DFT results

Experimentally, FePO4 (P3121) has a volume of 13.66 Å³/atom (293 K, diffraction). PBEsol gives FePO4 in Cmcm (spins ferromagnetic) an atomic volume of 10.8 Å3/atom.